{"compound": "Cr2 Mo1 N4 W1", "space_group": "P3m1", "system": "+0.8% isotropic strain within the (0001) plane", "method": "PBE", "volume [Å³/atom]": 9}
{"compound": "Bi4 Se3 Te3", "system": "2D sheet, in-plane strain: +0.75%, biaxial", "method": "r2SCAN+D3(BJ)", "electron affinity [eV]": 4.8}
{"compound": "zinc-blende LiI", "experiment": "LiI (Fm-3m): volume 27.00 Å³/atom (diffraction)", "method": "r2SCAN", "volume [Å³/atom]": 33}
{"compound": "Al1 Ga1 O3", "space_group": "R32", "system": "+1% isotropic strain within the (0001) plane", "method": "PET-OMAD-S (machine-learned potential)", "energy relative to the unstrained cell [meV/atom]": 2.728, "mean in-plane stress, positive in tension [GPa]": 4.744}
{"compound": "C2 Hf1 Si1", "space_group": "P63mc", "system": "+0.8% isotropic strain within the (0001) plane", "method": "HSE06", "calculated band gap [eV]": 1.9}
{"compound": "Ir1 Pt2", "space_group": "Immm", "system": "(001) biaxial strain, ε∥ = +3%, ε⊥ = 0", "method": "PBE", "mean Fermi velocity [10⁵ m/s]": 3.263, "energy relative to the unstrained cell [meV/atom]": 47.94, "mean in-plane stress, positive in tension [GPa]": 15.76}
{"compound": "SnPSe3", "space_group": "P21/c", "system": "-3% uniaxial strain along [100]", "experiment": "unstrained SnPSe3 (P21/c): band gap 1.73 eV (single crystal)", "method": "HSEsol", "calculated band gap [eV]": 1.9}
{"compound": "C6 Si5 V1", "space_group": "P-4m2", "system": "uniaxial strain ε = +2.25% along [001]", "method": "PET-OMAD-S (machine-learned potential)", "energy relative to the unstrained cell [meV/atom]": 4.531, "uniaxial stress, positive in tension [GPa]": 6.219}